First-principles data

Within r2SCAN, SnRh₂Ba [No. 166] is found to have an average volume per atom of 25.4 Å^3/atom.
Within B3PW91, orthorhombic bismuth(III) sulfide (under an applied pressure of 4 GPa) is found to have a computed direct band gap of 2.206 eV. Experimentally, Bi2S3 (Pnma) has a smallest direct gap of 1.7 eV (electrodeposited film).
Within MACE-MPA-0 (machine-learned potential), Al₂CuNi₃ [No. 156] ((11-20) plane strained biaxially by -1.2%) is found to have an average volume per atom of 12.0 Å^3/atom.
CoLaBa₂O₆ [No. 225] was studied in PBEsol+DMFT, where its highest long-lived on-site d-electron moment in the paramagnetic (PM) phase equals 1.946 Bohr magnetons and its largest instantaneous d-shell moment m_inst equals 2.309 Bohr magnetons.
Within r2SCAN, TbPdC2 [Amm2] (on the lattice of TbNiC2) is found to have an electronic density of states near the Fermi level (within about 0.2 eV) of 0.665 states/eV per atom, an average v_F of 1.757 10⁵ m/s, a DOS spin polarization near E_F of -65.20 % and a largest on-site spin moment of 5.885 Bohr magnetons.
Hf2ZrGeO8 [Cmmm] was studied in PBEsol, where its average volume per atom equals 11.7 Å^3/atom.
Within LAK, CuFe₄Hf [No. 216] (remark: doubtful: it includes the strain energy of another functional's geometry) is found to have an E_f of 0.11 eV atom⁻¹.
ScAg2O4 [I41/a] (-2% biaxial strain in the (001) plane) was studied in r2SCAN, where its relative change in the (001) interplanar spacing equals 1.767 %.
Within PET-MAD-S 1.6 (machine-learned potential), Pb₃Pd₂Hf₃ [No. 189] is found to have a G_H of 33.45 GPa, a VRH Young's modulus of 90.63 GPa, a C11 of 160.7 GPa, a C12 of 74.33 GPa, a C13 of 81.86 GPa and a C33 of 140.6 GPa.
platinum [No. 229] was studied in HSE03, where its average volume per atom equals 15.3 Å^3/atom. In the lab, Pt (Fm-3m) shows a volume of 15.08 Å³/atom (diffraction).
Within PBEsol, Al₂PdRhFe₂Hf₂ [No. 115] is found to have a theoretical density of 10.49 g/cm^3, a nearest-neighbor distance averaged over all atoms of 2.655 Å, an a of 4.340 Å, a c of 6.152 Å and a mean distance between the hafnium site and the 8 closest atoms of 2.660 Å.
Within B3PW91, NdLa₃Te₄Cl₄ [No. 25] is found to have a total magnetic moment per atom of 0.25 μB/atom.